When Sc₅AsTe₄ (space group Immm) is calculated with GGA-PBEsol, the Debye temperature from elastic wave velocities is 281.2 K. In experiments on C18H8B2N4O4 (P-1) at ambient pressure, the volume is 11.64 Å³/atom (173 K, diffraction). We ran CHGNet 0.3.0+D3(BJ) (machine-learned potential) on C₁₈H₈B₂N₄O₄ (space group P1̄) (at 3 GPa) (remark: doubtful: the cell isn't fully relaxed) and found that its volume per atom is 8.9 Å³ per atom.